With HSE06 hybrid DFT, we obtain for InMgCuTe3 (space group C222_1) a calculated minimum direct band gap of 1.52 eV, a calculated band gap with SOC of 1.29 eV, a density ρ of 5.12 g/cc and an energy above the convex hull of competing phases of 12 meV/atom.
Calculations on Cd3TeSe2 (space group Fdd2) with HSE06 hybrid DFT yield a calculated minimum direct band gap of 1.43 eV and a calculated band gap with SOC of 1.24 eV.
Calculations on Mg3TeO6 (space group R-3) with HSE06 hybrid DFT yield a calculated minimum direct band gap of 5.47 eV.
Calculations on LiGaC2O6 (space group R-3) with HSE06 hybrid DFT yield a calculated minimum direct band gap of 6.68 eV and a calculated band gap with SOC of 5.88 eV.
Calculations on ZrO2 (space group Pca21) with SCAN yield a calculated minimum direct band gap of 4.49 eV. In experiments on ZrO2 (monoclinic, P21/c), the smallest direct gap is 5.3 eV (electron energy loss spectroscopy).
Calculations on ZnSr2TeO6 (space group C2/m) with HSE06 hybrid DFT yield a calculated minimum direct band gap of 3.51 eV and a calculated band gap with SOC of 3.52 eV. In experiments on it, the band gap is 4.14 eV (powder, 298 K, diffuse reflectance).
With HSE06 hybrid DFT, we obtain for SnCdSbP (space group Cc) a calculated minimum direct band gap of 0.54 eV, a calculated band gap with SOC of 0.46 eV, a density ρ of 5.35 g/cc and an energy above the convex hull of competing phases of 23 meV/atom.
With HSE06 hybrid DFT, we obtain for NaDySe2 (space group R-3m) (remark: 4f levels left out) a calculated minimum direct band gap of 3.66 eV.
With HSE06 hybrid DFT, we obtain for CuYSrTe3 (space group Cmcm) a calculated minimum direct band gap of 1.52 eV.
With HSE06 hybrid DFT, we obtain for alpha-ZnP2O6 a calculated minimum direct band gap of 7.14 eV.
Calculations on LaSnSbO6 (space group P312) with HSE06 hybrid DFT yield a calculated minimum direct band gap of 5.18 eV.
With HSEsol, we obtain for In2CaO4 (space group Fd-3m) a calculated minimum direct band gap of 3.60 eV, a density ρ of 5.70 g/cc and an energy above the convex hull of competing phases of 10 meV/atom. As measured, In2CaO4 (Pnma) has a band gap of 3.2 eV (powder, approximate, RuO2-loaded photocatalyst).
With HSE06 hybrid DFT, we obtain for Zn2Cu2Ca3P4 (space group P-3m1) a calculated minimum direct band gap of 1.13 eV.
Calculations on HfMgO3 (space group R3c) with HSE06 hybrid DFT yield a calculated minimum direct band gap of 6.98 eV and a calculated band gap with SOC of 6.94 eV.
Calculations on VBa2O4 (space group P2_1/c) with HSE06 hybrid DFT yield a calculated minimum direct band gap of 2.57 eV, a density ρ of 5.32 g/cc and an energy above the convex hull of competing phases of -26 meV/atom.
With HSE06 hybrid DFT, we obtain for CuRbTe3 (space group P2_1/c) a calculated minimum direct band gap of 1.42 eV and a calculated band gap with SOC of 1.24 eV.